- strontium palladium hydride SrPdH₄ (Immm), +1.5% shear strain between [001] and [100]: HSEsol computed bandgap energy 2.10 eV
- BiZn₃Sr₃As₂H₃ (R3), at 2.5 GPa: DFT (r2SCAN) V/N 19.0 Å³/atom
- C6N4 (P21/c), at 1 GPa: r2SCAN+D3(BJ) V/N 14.0 Å³/atom
- L10 FePt (P4/mmm), +3% uniaxial strain along [100]: HSE12s V/N 15.0 Å³/atom [experiment: unstrained FePt (P4/mmm): volume = 13.80 Å³/atom (diffraction)]